Simulation summary

| crystal | space group | case | functional | remark | result | experimental value |
|---|---|---|---|---|---|---|
| 4H-GaSe | - | shear strain of +1.5% between the [1-100] and [11-20] directions | HSE06+D3(BJ) | - | calculated bandgap energy 1.85 eV | GaSe (P63mc): band gap 2.3 eV (film, 3 layers, 77 K, scanning tunnelling spectroscopy) |
| Ti-Zn-Ga compound Ti2ZnGa3 | Cmmm | - | MACE-MPA-0 (machine-learned potential) | - | formation energy -0.42 eV per atom | - |
| C10H8ClP3 | P-1 | - | HSE06+D3(BJ) | - | me* 2.10 m_e | - |
| hafnium zirconium cobalt antimonide Hf3Zr3CoSb2 | P-62m | - | PET-OMat-S (machine-learned potential) | without LO-TO splitting | ω_max(Γ) 200 1/cm | - |
| BN | Fmm2 | shear strain of +1.5% between the [100] and [010] directions | r2SCAN+rVV10 | - | hole conductivity effective mass (directional harmonic mean) 0.928 m_e; E_strained − E_unstrained 0.083 meV atom⁻¹; tangential stress 0.196 GPa | - |
| Rb2Pb2AsP | R3m | - | r2SCAN | - | formation energy -0.42 eV per atom | - |
| potassium uranium oxide K2UO4 | I4/mmm | - | DSH | - | calculated direct gap Eg,dir 6.273 eV | - |
| CaRb2Se2O8 | R-3m | - | GLLB-SC | doubtful | hole conductivity effective mass (directional harmonic mean) 7.039 m_e | - |
| SeOCl2 | P2_1/m | under 0.5 GPa | HSEsol | - | optical absorption threshold at 10 per micron 4.404 eV; 589 nm reflectivity 12.01 %; RI at 589 nm 2.060; optical constant k at λ = 589 nm 0.000; RI at 193 nm 1.500; optical constant k at λ = 193 nm 1.107 | - |
| C6H2F4O2 | P2_1/c | +3% biaxial strain parallel to (010), zero out-of-plane strain | HSE06+D3(BJ) | - | me* 0.62 m_e | - |
| Be3Zn4S5Se2 | R3m | - | HSE06 | - | cell volume per atom 18.4 Å³/atom | - |
| magnesium scandium oxide Mg2Sc6O | Fm-3m | biaxially strained by -4.5% in the (110) plane | HSE12s | - | calculated bandgap energy 0.00 eV | - |